Simulation summary

Compound & Symmetry & Case & Functional & Result & measured \\
\hline
Mn2Fe3Tl4 & P-3m1 & at 12 GPa & rVV10 & density of states within about 0.2 eV of the Fermi energy 0.660 states/eV per atom; spin polarization ratio near the Fermi energy -36.97 %; maximum local spin moment 3.144 μ_B & - \\
VNi5 & F-43m & - & SevenNet-l3i5 (machine-learned potential) & formation energy from the elements -0.04 eV atom⁻¹ & - \\
P2WO6 & C2/m & - & r2SCAN meta-GGA & average volume per atom 14.6 Å3/atom & - \\
V3ZnN2 & P63/mmc & - & SevenNet-0 (machine-learned potential) & formation energy from the elements -0.81 eV atom⁻¹ & - \\
C16H8F6O6S2 & P-1 & - & r²SCAN+D4 & average volume per atom 11.1 Å3/atom & volume = 11.34 Å³/atom (100 K, diffraction) \\
SnGe2C3Si2 & P1 & -1.2% biaxial strain in the (001) plane & HSE06 hybrid DFT & computed energy gap 0.66 eV & - \\
HfTiFe3P2 & R3m & - & MACE-MPA-0 (machine-learned potential) & Voigt–Reuss–Hill shear modulus 84.22 GPa; Young's modulus E in the Hill approximation 223.6 GPa; elastic stiffness coefficient c11 367.2 GPa; elastic stiffness coefficient c12 192.0 GPa; elastic stiffness coefficient c13 159.4 GPa; elastic stiffness coefficient c33 247.4 GPa & - \\
YPd2Ge2 & P4/nmm & - & PET-OMat-S (machine-learned potential) & elastic stiffness coefficient c44 31.20 GPa; isotropic Poisson ratio (VRH) 0.389; polycrystalline longitudinal sound velocity 4.273 km s⁻¹; polycrystalline shear wave velocity 1.821 km s⁻¹; Debye temperature from elastic constants 230.9 K & - \\